Calculated properties

crystal & space group & case & theory & remark & result & measured \\
\hline
cubic HfNF & No. 216 & uniaxially strained by -1.2% along [111] & PBEsol & - & static permittivity 29 & - \\
hexagonal CrNb$_{3}$C$_{2}$N$_{2}$ & No. 187 & - & PBE & not the ground state & lowest optical phonon at the zone centre (negative if imaginary) 74.49 cm⁻¹ & - \\
YLuAl2O6 & P-3m1 & - & r²SCAN & - & energy of formation -3.6 eV per atom & - \\
NiAuIn2 & P2/m & -1.5% biaxial strain in the (100) plane & PBEsol & - & volume 19 Å³ per atom & - \\
monoclinic HfNb$_{3}$N$_{4}$ & No. 15 & - & PBE & - & density of states within about 0.4 eV of the Fermi level 0.310 states/eV per atom; energy relative to the Imm2 order -6.455 meV/atom & - \\
As$_{2}$Se$_{3}$ & - & freestanding sheet, +0.8% uniaxial strain along the shortest lattice vector & PBEsol & - & energy relative to the unstrained cell 0.106 meV/atom; uniaxial stress, positive in tension 0.082 N/m & - \\
Al3PAs2 & Imm2 & -0.5% uniaxial strain along [010] & PET-OMat-S (machine-learned potential) & - & volume 23 Å³ per atom & - \\
cubic K$_{2}$ReCl$_{6}$ & - & - & PET-OMat-S (machine-learned potential) & not the ground state & shear modulus (Hill average) 5.43 GPa; Young's modulus (Hill average) 14.07 GPa; elastic constant C11 17.14 GPa; elastic constant C12 8.61 GPa; elastic constant C44 6.39 GPa; Poisson's ratio (Hill average) 0.295 & - \\
hexagonal YRu$_{3}$AlSi & No. 194 & - & PBE & - & volume 17 Å³ per atom & - \\
HfTi5N6 & P-1 & +2.4% biaxial strain in the (100) plane & r²SCAN+SOC & - & density of states within about 0.4 eV of the Fermi level 0.402 states/eV per atom & - \\
Cu6Hg3As4S12 & R3 & +1% uniaxial strain along [0001] & revPBE+D3(BJ) & - & mean electron mass 0.12 electron masses & - \\
orthorhombic ScGdCuO$_{4}$ & No. 63 & - & r²SCAN & - & density of states within about 0.4 eV of the Fermi level 0.103 states/eV per atom; spin polarisation near the Fermi level 0.94 %; largest spin moment on one atom 6.850 μB & - \\
CoNiCuIn & F-43m & on the lattice of CoNiCuAl & RPBE & doubtful & density of states within about 0.2 eV of the Fermi level 1.211 states/eV per atom; spin polarisation near the Fermi level -54.15 % & - \\
rhombohedral SiGe & No. 166 & - & GFN1-xTB (tight binding) & - & lowest optical phonon at the zone centre (negative if imaginary) 65.10 cm⁻¹ & - \\
orthorhombic Ti$_{2}$CuAl & No. 47 & - & PBE & - & bulk modulus 118 GPa & - \\
orthorhombic WMo & No. 65 & - & PBEsol & - & density of states within about 0.2 eV of the Fermi level 0.528 states/eV per atom; mean Fermi velocity 7.970 10⁵ m/s & - \\
monoclinic NiFe & No. 12 & uniaxially strained by -0.8% along [001] & PBE & - & net moment 1.6 μB per atom & unstrained Fe0.5Ni0.5 (alloy, Fm-3m): saturation moment per atom 1.65 μB (magnetisation) \\
W3ZrSi5 & Cm & - & r²SCAN & - & density of states within about 0.2 eV of the Fermi level 0.346 states/eV per atom & - \\
Na4BiFe3O8 & R-3m & - & PBE+U & - & net moment 0.3 μB per atom & - \\
cubic TiGe & No. 216 & - & r²SCAN & doubtful: the cell is unstable against strain in DFT & elastic constant C11 62.94 GPa; elastic constant C12 68.31 GPa; elastic constant C44 -3.33 GPa & - \\
monoclinic RuCoCu$_{4}$Al$_{6}$ & No. 10 & pressurized to 1.5 GPa & MACE-MPA-0 (machine-learned potential) & - & volume 14 Å³ per atom & - \\
AsBrFe₂ & P6̄m2 & ferromagnetic configuration & PBEsol & - & density of states within about 0.4 eV of the Fermi level 1.005 states/eV per atom; spin polarisation near the Fermi level -45.72 %; largest spin moment on one atom 1.872 μB & - \\
YOBiS2 & P4/nmm & - & r²SCAN+D3(BJ) & - & bulk modulus 72 GPa & - \\
monoclinic Nb$_{3}$WO$_{8}$ & No. 12 & - & PET-OMat-S (machine-learned potential) & - & volume 12 Å³ per atom & - \\
Sr3Ir2O7 & Ccce & - & SevenNet-l3i5 (machine-learned potential) & - & volume 14 Å³ per atom & - \\
monoclinic Ge$_{5}$STe$_{4}$ & No. 8 & ε$_{biax}$ = +2.4% in the (001) plane, all other strains zero & PBEsol & doubtful & hole mass (harmonic mean over directions) 0.155 m_e & - \\
trigonal InAl$_{2}$P$_{3}$ & No. 156 & pressurized to 2 GPa & MACE-MPA-0+D3(BJ) (machine-learned potential) & - & volume 21 Å³ per atom & - \\
1T-ZrSe$_{2}$ & - & - & MACE-MPA-0 (machine-learned potential) & doubtful: it includes the strain energy of another functional's geometry & energy relative to the P21/c structure -126.4 meV/atom & - \\
TaCr2 & P63/mmc & at 20 GPa & r²SCAN & - & volume 13 Å³ per atom & TaCr2 (P63/mmc) at ambient pressure: volume 14.11 Å³/atom (diffraction) \\
monoclinic Ta$_{2}$N$_{2}$PI & No. 7 & - & PET-OMAD-S (machine-learned potential) & without LO-TO splitting & top optical phonon 736 cm⁻¹ & - \\
In2GaAlSb4 & R3m & -1% uniaxial strain along [11-20] & PET-MAD-S 1.6 (machine-learned potential) & - & volume 32 Å³ per atom & - \\
VO2 & I41/amd & - & revPBE & doubtful: it includes the strain energy of another functional's geometry & energy relative to the C2/m structure 58.05 meV/atom & - \\